Simulation summary

GaSb; r²SCAN; V/N: 28.8 Å^3/atom
HfNbO4 (P21/c, #14); GGA-PBE; V/N: 12.4 Å^3/atom
InLaLi2 (Fm-3m, #225); SCAN; V/N: 22.3 Å^3/atom
GeP3V (Pnma, #62); GGA-PBE; enthalpy of formation: -0.14 eV per atom
TiMoCu2 (P4mm); SevenNet-0 (machine-learned potential) (remark: doubtful: it relaxed to a cell whose proportions differ from the given one's by over 8%); lowest zone-center optical phonon frequency (negative if imaginary): 126.2 1/cm
BP (P63/mmc); rVV10; V/N: 16.5 Å^3/atom [experimental value: BP (F-43m): volume = 11.68 Å³/atom (diffraction)]
AlAs3Ga2 (P3m1, #156); GGA-PBEsol; VRH shear modulus G: 41.87 GPa; Young's modulus E in the Hill approximation: 104.8 GPa; ν_VRH: 0.252; Vickers hardness HV from an empirical formula: 6.323 GPa; vL (polycrystal): 5.154 km/s
PbSSeZn (R3m, #160); GGA-PBE; Debye temperature from elastic constants: 175.7 K
NbIr (P4/mmm); r²SCAN; V/N: 15.9 Å^3/atom [experimental value: volume = 15.66 Å³/atom (diffraction)]
CoCu2Ni2 (I4/mmm, #139); vdW-DF-C09; magnetic moment per atom: 0.49 μ_B/atom
Mg5ZnS6 (Cmmm); PBE+D4; mh* (harmonic average over directions): 0.538 mₑ
Ru3Rh (Pm-3m); GGA-PBE; lowest zone-center optical phonon frequency (negative if imaginary): 118.7 1/cm